Calculated properties

* PuIn2 (P6/mmm): rev-vdW-DF2 (remark: not the ground state) N(E) within ~0.2 eV of E_F 2.453 states/eV per atom, ⟨v_F⟩ 1.508 10⁵ m/s, spin polarization near E_F 74.92 %, largest single-site spin moment (m_max) 5.427 μB
* Ru2NiGa2 (#107): DFT (PBEsol) N(E) within ~0.2 eV of E_F 1.281 states/eV per atom
* Y2Ni4AlSi3 (#115), (001)-plane biaxial strain: +1.6%, cell clamped out of plane: DFT (PBEsol) (remark: doubtful) N(E) within ~0.2 eV of E_F 0.540 states/eV per atom
* C4H7I2NTe2 (#9), under uniaxial strain of +3.6% in the [001] direction: r²SCAN+SOC hole conductivity effective mass (directional harmonic mean) 3.193 mₑ
* magnesium metasilicate post-perovskite: r2SCAN meta-GGA lattice parameter a 2.684 Å, unit cell dimension b 9.080 Å, c 6.650 Å, ρ 4.114 g/cm3, ⟨d_NN⟩ 1.843 Å [lab value: MgSiO3 (enstatite, Pbca): density = 3.21 g/cm³ (specific gravity)]
* TiHf2VO8 (#21): HSE06 hybrid DFT total magnetic moment per atom 0.08 μ_B/atom
* Nb3MoRu2 (P4/mmm), -0.75% uniaxial strain along [001]: r2SCAN meta-GGA (remark: doubtful: the k-mesh, or the interpolation on it, may be too coarse) N(E) within ~0.2 eV of E_F 0.708 states/eV per atom
* Cu2In5 (C2/m): DFT (PBEsol) lattice parameter a 5.587 Å, unit cell dimension b 3.339 Å, c 15.97 Å, ρ 7.923 g/cm3, ⟨d_NN⟩ 2.852 Å, angle β between the conventional lattice vectors a and c 99.43 °
* SrPbCr2O8 (#119), constrained to the SrCaCr2O8 lattice: HSE06 hybrid DFT ⟨d_NN⟩ 1.768 Å, average distance from the Pb site to its 8 nearest neighbors 2.530 Å
* Ba2TiSnO6 (#123), ordering with P4/mmm symmetry, 33% of pairs unlike: r2SCAN meta-GGA mean atomic volume 13.5 Å³/atom
* BaS6 (#15): MACE-MPA-0 (machine-learned potential) mean atomic volume 29.3 Å³/atom
* Ga7N5P2 (#119): DFT (PBEsol) mean atomic volume 13.5 Å³/atom
* Ta2MoIr8Ni (#156): r2SCAN meta-GGA mean atomic volume 15.3 Å³/atom
* Co2PtNi (Pmma): MACE-MPA-0 (machine-learned potential) formation energy per atom -0.07 eV per atom
* Mn2PtPd (Pmmm): DFT (PBEsol) (remark: not the ground state) N(E) within ~0.2 eV of E_F 0.465 states/eV per atom, ⟨v_F⟩ 5.225 10⁵ m/s, spin polarization near E_F -29.18 %, largest single-site spin moment (m_max) 3.810 μB, orbital part of the moment on the most strongly magnetic element 0.010 μB [lab value: Mn2PtPd (alloy, P4/mmm): ordered moment = 4.09 μB (for Mn, 296 K, neutron powder diffraction)]
* CH3GeNO (#62): HSE06+BSE ground-state direct-exciton binding energy 2.338 eV, first bright exciton energy E_X 4.662 eV, refractive index at λ = 589 nm from the Bethe–Salpeter equation 1.742